DFT results

formula & space group & system & functional & mean atomic volume [A^3/atom] & experimental value \\
\hline
W3Mo2Si10 & C2/m & - & PBEsol & 13.3 & - \\
Pd3AuCu4 & Pmm2 & -2% uniaxial strain along [001] & EAM (force field) & 13.7 & - \\
Sr2AlTaO6 & P4/mmm & +1% biaxial strain in the (001) plane & PET-MAD-S 1.6 (machine-learned potential) & 12.1 & - \\
aluminum tantalate (AlTaO4) & P-1 & P-1 order with 53% unlike pairs & PBE & 12.2 & AlTaO4 (C2/m): volume = 11.73 Å³/atom (diffraction) \\
Pb3HfTi2O9 & P-3m1 & - & PBE & 13.3 & - \\
Cd6S4SeTe & P3m1 & - & PBE & 27.8 & - \\
W2MoS6 & Cm & -1.2% biaxial strain in the (001) plane & GFN1-xTB (tight binding) & 16.7 & - \\
monoclinic lithium zirconate & - & - & MACE-MPA-0 (machine-learned potential) & 10.5 & - \\